Calculated properties

HSE06 gives PbZn4Cl12 in #149 a calculated band gap of 2.70 eV.
vdW-DF-cx predicts that K2CdI2F2 in #139 has a calculated band gap of 2.55 eV.
GGA-PBE predicts that NbCuGa2 in #123 has a calculated band gap of 0.00 eV.
HSE06 gives Sr2HgBr6 in R-3 a calculated band gap of 3.28 eV.
HSE06+D3 gives HgAl2Te4 in #121 a calculated band gap of 1.79 eV.
r²SCAN predicts that Na2LiYH6 in #14 has a calculated band gap of 2.23 eV.
GGA-PBE gives LaNi2As2 in P4/nmm a calculated band gap of 0.00 eV.
DD-RSH-CAM with spin-orbit coupling predicts that Ruddlesden-Popper cesium tetrachlorocadmate has a calculated band gap of 6.81 eV. Experimentally, Cs2CdCl4 (Ruddlesden-Popper n=1, I4/mmm) has an optical gap of 4.91 eV (nanostructure, 11 nm, diffuse reflectance UV-vis).
HSE06 gives Tl2Sn2S3 in #15 a calculated band gap of 1.10 eV.
HSE06 gives InGe2SbO8 in C2/c a calculated band gap of 3.46 eV.
HSE06 predicts that cesium metatitanate (Cs2TiO3) in #63 has a calculated band gap of 5.11 eV.
r²SCAN predicts that CuRh3Te6 in R-3 has a calculated band gap of 0.00 eV.
HSE06 predicts that mercury indium selenide (HgIn2Se4) in #111 has a calculated band gap of 1.48 eV. Measurements on HgIn2Se4 (I-4) find a band gap of 1.45 eV.
HSE06 predicts that Na5InO4 in Pmmn has a calculated band gap of 3.31 eV.
r²SCAN gives MoTcP in #189 a calculated band gap of 0.00 eV.
HSE06 gives 12R-lead(II) iodide in #166 a calculated band gap of 2.94 eV. Experimentally, PbI2 (hexagonal, P-3m1) has a band gap of 2.32 eV (298 K).